BiPdSe in P213
functional: r2SCAN
magnetic moment: 0.0 μB per atom

palmierite-type strontium orthovanadate, face: (0 0 1)
functional: r2SCAN, with faces that a learned potential relaxed and DFT didn't
5 nm particle formation energy from slabs optimized with a machine learning potential rather than DFT: -3.036 eV/atom

ErFe6Al6 in Immm, (010)-oriented surface
functional: r2SCAN
r²SCAN adsorption energy of F: -1.933 eV

ordered Hf0.75Ti0.25O2 in I-42m, (001)-oriented surface
functional: band alignment (HSE06, as a correction to r2SCAN)
remark: about 0.6 eV more on a face of like energy
HSE06 conduction band offset relative to GaAs: 0.38 eV
minimum carrier injection barrier from GaAs at the lowest-energy surface in HSE06: 0.38 eV

MgAl2GeN4 in I-42m, neutral aluminum-site vacancy (V(Al)), Al-rich conditions
functional: r2SCAN
E_f: 9.3 eV

Co2ZrSi in Fm-3m
functional: r2SCAN
bulk modulus: 193 GPa

RuNbO4 in C2/m
functional: r2SCAN
crystallographic density D_x: 6.40 g/cm^3
E_hull (compound itself excluded from the hull): 87 meV per atom
E_coh per atom: 6.06 eV/atom
N(E_F): 0.17 per eV per atom

LaNiZn in P-62m
functional: r2SCAN
crystallographic density D_x: 7.38 g/cm^3
E_hull (compound itself excluded from the hull): 7 meV per atom
E_coh per atom: 3.70 eV/atom
N(E_F): 0.70 per eV per atom

AgHg2O2(NO3) in Pnma
functional: HSE06
calculated E_gap: 2.0 eV

cubic sodium selenoantimonate in I-43m
functional: r2SCAN+rVV10
particle elongation (Gibbs–Wulff construction): 1
flatness of the equilibrium crystal habit: 1
average surface energy of the equilibrium crystal shape: 0.333 J m⁻²
5 nm particle formation energy: -0.807 eV/atom
sphericity of the Wulff shape: 0.94

ordered Mg0.8Zn0.2O in C2/m, (101)-oriented surface
functional: the study of adsorption in HSE06+D4 (starting from r2SCAN's structures)
remark: at this coverage
H adsorption energy (HSE06+D4): 1.481 eV

BiAlS3 in Ama2, magnesium interstitial defect (Mg(i))
functional: the study of a defect in DD-RSH-CAM (with r2SCAN+rVV10's lattice and size correction)
DD-RSH-CAM donor transition level below the conduction band minimum: 0.83 eV
DD-RSH-CAM acceptor ionisation energy of the defect, measured from the valence band edge: 2.20 eV
deepest defect level from the nearest band edge (DD-RSH-CAM): 0.83 eV

CaCdO2 in R-3m
functional: HSE06
calculated E_gap: 3.4 eV
experiment: Cd0.5Ca0.5O (alloy, Fm-3m): optical gap = 2.83 eV

Mg2NbN3 in C2/m
functional: r2SCAN
formation energy per atom: -1.2 eV/atom

HfSe5 in Cmcm
functional: r2SCAN+D4
magnetic moment: 0.0 μB per atom

ZnSiAsP in I2_12_12_1
functional: the study of doping limits (r2SCAN, against HSE06's band edges)
n-type Fermi-level limit below E_C: 0.157 eV
p-type pinning energy relative to the VBM: -0.20 eV

La2Rh3Cu in R-3m, (01-12) surface
functional: r2SCAN
remark: perhaps lowered by a distortion
surface energy per unit area: 1.3 J m⁻²

Cu2ZnAl in Pmm2
functional: r2SCAN
calculated E_gap: 0.0 eV

Bi2GaO5 in C2/c
functional: HSE06
mean atomic volume: 16 A^3/atom

PdZnIn in Pnma, (103)-oriented surface
functional: r2SCAN
surface energy per unit area: 0.9 J m⁻²

CoNiGa2 in P4/mmm
functional: r2SCAN
calculated E_gap: 0.0 eV

antiperovskite Ca3SnO, non-spin-polarized
functional: r2SCAN+rVV10
mean atomic volume: 22 A^3/atom
experiment: Ca3SnO (Pm-3m): volume = 22.59 Å³/atom (diffraction)

Ag8Zn3Sc4TiF28 in Pm, (011)-oriented surface
functional: r2SCAN
remark: perhaps lowered by a distortion
surface energy per unit area: 0.3 J m⁻²

Zr5NiSn3 in P6_3/mcm
functional: PBEsol
formation energy per atom: -0.6 eV/atom